Simulation summary

SevenNet-0 (machine-learned potential) predicts that AlBi2O6Ti (Amm2, #38) (+1% strain applied along the [010] axis) has a volume of 12.4 Å³ per atom.
PET-MAD-S 1.6 (machine-learned potential) gives zinc blende BiGa (F-43m, #216) a shear modulus (Hill average) of 23.97 GPa, a Young's modulus (Hill average) of 60.63 GPa, an elastic constant C11 of 64.15 GPa, an elastic constant C12 of 32.35 GPa, an elastic constant C44 of 31.56 GPa and a Poisson's ratio (Hill average) of 0.265.
r2SCAN meta-GGA predicts that Ge2MgO6Zn (R3, #146) has a mean electron effective mass of 0.30 electron masses.
DFT (PBEsol) predicts that Cu3KO2 (R-3m, #166) (at the lattice parameters of AgCu3O2) has a mean distance to the nearest neighbour of 1.864 Å.
r2SCAN meta-GGA gives ReW3 (Immm, #71) (+4.5% strain along the [001] axis, no transverse cell relaxation) (remark: without LO-TO splitting) a highest zone-center phonon frequency of 176 cm⁻¹.
DFT (PBEsol) predicts that hexagonal Ni2Si (pressurized to 10 GPa) has a volume of 10.2 Å³ per atom. Experiment gives Ni2Si (P63/mmc) at ambient pressure a volume of 10.51 Å³/atom (diffraction).
DFT (PBE) gives Pb4CGe3 (Amm2) a lowest optical phonon at the zone centre (negative if imaginary) of 22.12 cm⁻¹.
r2SCAN+rVV10 gives CoPW (Pnma, #62) ([100]–[010] shear strain: +4.5%) (remark: doubtful: the average over energy may be far from the value at the Fermi level itself, and can even change the other way) a density of states within about 0.4 eV of the Fermi level of 0.592 states/eV per atom.